Computed values

Ga₂GeNaNi [#107]
functional: r2SCAN
formation energy per atom: -0.17 eV/atom

AlFeW₉ [#65]
functional: r2SCAN
ρ_calc: 16.97 g/cm³
energy above the lowest-energy combination of other phases: 46 meV atom⁻¹
crystal binding energy relative to isolated atoms: 7.27 eV/atom
total density of states (TDOS) at EF: 0.39 per eV per atom

CdAu2O4 [I41/a]
functional: G0W0@r²SCAN (with r²SCAN's spin-orbit coupling added)
minimum vertical band gap from one-shot GW with spin-orbit coupling: 2.89 eV
calculated G₀W₀+SOC gap difference Eg(direct) − Eg(fundamental): 0.00 eV

InO₄P [#62]
functional: HSE06
calculated minimum direct band gap: 5.17 eV

AlTcTi₂ [#63], (010) facet
functional: r2SCAN
surface energy per unit area: 2.34 J m-2

LaAgSb2 [P4/nmm], (111) surface
functional: r²SCAN+rVV10
workfunction: 3.99 eV

CMgN₂ [#122]
functional: DD-RSH-CAM
calculated DD-RSH-CAM Eg(min. direct) − Eg(fundamental): 0.00 eV

CsKPtSeTe₂ [#2]
functional: HSE06
calculated minimum direct band gap: 1.61 eV
calculated energy gap including spin-orbit interaction: 1.56 eV

ilmenite-type NiMnO3 [R-3]
functional: HSE06
calculated minimum direct band gap: 3.41 eV
measured: NiMnO3 (rhombohedral, R-3): band gap 2.2 eV (nanostructure, UV-visible absorption)

chalcopyrite P₂SiZn
functional: HSE06
calculated Eg: 2.00 eV
measured: band gap 2.1 eV (chalcopyrite, earlier experiments on single crystals)

As₄CoNb₁₁Te₁₂ [#6]
functional: r2SCAN
remark: the magnetic order is undecided
highest magnetic moment on any atom: 1.80 Bohr magnetons
Js: 0.04 T
absolute spin polarisation at the Fermi level: 10 %
magnetic energy difference ΔE = E_other − EFM (lowest-energy other order): 3 meV per magnetic atom

Co2NiSi6 [Immm]
functional: r2SCAN
K0: 193 GPa